We ran r²SCAN on rhombohedral MnMoV6 [R-3m] and found that its volume is 13.4 Å³/atom. We ran OFR2 on Fe3Ir [P4/mmm] and found that its volume is 12.4 Å³/atom. When cubic perovskite FeSrO3 [Pm-3m] is calculated with r²SCAN, the volume is 11.2 Å³/atom. We ran optB86b-vdW on rhombohedral Sb4Te3 [R-3m] and found that its volume is 32.1 Å³/atom. Measurements on it find a volume of 31.50 Å³/atom (293 K, diffraction).